Simulation summary

Formula	Space group	System	Theory	Average volume per atom [Å³/atom]	expt.
Mo2CoAg	Pmm2	-	SevenNet-l3i5 (machine-learned potential)	15.0	-
RhNiCu3Al5	P4mm, No. 99	biaxially strained by -1% in the (100) plane	r2SCAN	12.7	-
Sc4CuAuAg6	I4mm	-	r2SCAN+rVV10+SOC	17.8	-
WPtSe2Te2	P-3m1, No. 164	-	vdW-DF-C09	23.3	-
BaMg2La	Fm-3m, No. 225	-	r2SCAN	36.1	-
TlCrF6	R-3	-	PBEsol	13.6	-
Ta5Zr2	I4/mmm	-	PET-OMAD-S (machine-learned potential)	18.9	-
Y3Au2Cu3	P-62m	-	r2SCAN	20.5	-
CuNbO3	C2/m	-	r2SCAN	13.7	volume = 13.54 Å³/atom (diffraction)
Cs2CaZn2S4	C2/m, No. 12	-	PET-OMAD-S (machine-learned potential)	25.5	-
samarium disulfide (SmS2)	P21/c, No. 14	-	PBEsol	20.3	-
CsUAgSe3	Cmcm, No. 63	-	PET-OMat-S (machine-learned potential)	31.5	volume = 29.85 Å³/atom (153 K, diffraction)
NaMgSbI6	P312	-	PBEsol	37.8	-
TiSn3SSe7	P3m1	+1.5% biaxial strain in the (0001) plane	PET-MAD-S 1.6+D3(BJ) (machine-learned potential)	25.2	-
full-Heusler FeCo2Ga	-	at 1.5 GPa	BEEF-vdW	11.7	FeCo2Ga (Fm-3m) at ambient pressure: volume = 11.80 Å³/atom (diffraction)
Ba2Cu3P3	Immm, No. 71	-	r2SCAN	20.1	-
C3H9In	P42/n, No. 86	at 4.5 GPa	LDA	7.5	C3H9In (P42/n) at ambient pressure: volume = 10.27 Å³/atom (100 K, diffraction)
Tl2MnSnTe4	I-42m	-2% biaxial strain in the (001) plane	MACE-MPA-0 (machine-learned potential)	33.3	unstrained Tl2MnSnTe4 (I-42m): volume = 31.72 Å³/atom (175 K, diffraction)
Cr4AlN3	P63/mmc, No. 194	-	PET-OMat-S (machine-learned potential)	10.0	-
In4AlN4Sb	R3m	+2% biaxial strain in the (0001) plane	PET-MAD-S 1.6 (machine-learned potential)	18.1	-
NaLiLuSbS4	P2/m, No. 10	-	r2SCAN	21.1	-
V2NiAs	P21/m, No. 11	-	PBEsol	13.0	-
magnesium metasilicate post-perovskite	Cmcm, No. 63	ε_[100] = -1.2%, uniaxial	HSE06	8.0	unstrained MgSiO3 (Pbca): volume = 10.39 Å³/atom (diffraction)
NbMo3Se7Te	P3m1, No. 156	biaxially strained by +1% in the (0001) plane	rev-vdW-DF2	21.7	-
L12 Cu3Au	Pm-3m	-	r2SCAN-L	13.4	volume = 13.08 Å³/atom (diffraction)
CaSbO3	R-3, No. 148	-	LDA	13.3	-
Sc2AlNbO7	C2/m	C2/m order with 100% unlike pairs	PBEsol	13.0	-
SrTeWO6	P3, No. 143	-	PBEsol	15.0	-
YGe3	Cmcm	at 2 GPa	HSE06	20.0	-
AgZrNO	P4/mmm	-	r2SCAN-L	12.4	-
Lu2O2Se	P-3m1	-	HSEsol	15.9	-
Ga3Al5Sb7As	R3m, No. 160	-	r2SCAN	28.5	-